Calculated properties

crystal	space group	measured	method	volume [Å³ per atom]
Cu3Zn2Ga	Cmmm	-	r2SCAN meta-GGA	12.6
Ti5Bi4	I4/m	-	r2SCAN meta-GGA	24.0
Gd2PdPt3Sn2	P3m1	-	r2SCAN meta-GGA	20.5
Ba2SrWO6	I4/m	-	r2SCAN meta-GGA	15.8
La7Co3	P6_3mc	-	r2SCAN meta-GGA	27.2
K2NaScBr6	P2_1/c	-	r²SCAN+rVV10	30.4
TlHgBr3	P2_1/m	-	r²SCAN+rVV10	32.9
Li2Mn3PuS6	C2/m	-	r2SCAN meta-GGA	18.2
KSbP2Se6	P2_1	volume 27.52 Å³/atom (diffraction)	r²SCAN+rVV10	27.4
HfCuGaAl	Pmmm	-	r2SCAN meta-GGA	15.7
Gd5As2O10Br	C2/m	-	r2SCAN meta-GGA	15.2
Mg4Au3Bi	R-3m	-	r2SCAN meta-GGA	20.1
CsNaIn2Bi2	P-3m1	-	r²SCAN+rVV10	35.5
YAm5N6	C2/m	-	r2SCAN meta-GGA	15.5
Mg14CrSb	P-6m2	-	r2SCAN meta-GGA	22.0
Na4Zn2GeSi	Amm2	-	r2SCAN meta-GGA	22.8
Sr2MgRh2	P4/mbm	-	r2SCAN meta-GGA	24.0
Ir2ZnB2	I4/mmm	volume 11.08 Å³/atom (diffraction)	r2SCAN meta-GGA	11.1
Li4BiNiO6	C2	-	r²SCAN+U	9.5
C6H7AgN2O2S	P2_1/c	-	r²SCAN+rVV10	9.9
AgPtIrO6	P-31c	-	r2SCAN meta-GGA	12.1
YTi2	Cmcm	-	r2SCAN meta-GGA	22.6
Ga2CrCl8	C2/m	-	r²SCAN+U+rVV10	26.1
La3Rh4Si2	C2/m	-	r2SCAN meta-GGA	21.2
CaVSb2O8	Cmmm	-	r²SCAN+U	11.8
Ca8Pd5Pt	I-4	-	r2SCAN meta-GGA	24.4
C12H16FeN6O2S2	P-1	volume 11.20 Å³/atom (293 K, diffraction)	r²SCAN+rVV10	9.9
HfCr4Al	F-43m	-	r2SCAN meta-GGA	15.3
TiVMo2O6	R3	-	r²SCAN+U	11.3
Hf6InBi	Pm-3	-	r2SCAN meta-GGA	22.0
Mn2Au6Zn	P42/mnm	-	r2SCAN meta-GGA	16.6
CaZn2(AsO4)2	P-1	-	r2SCAN meta-GGA	13.6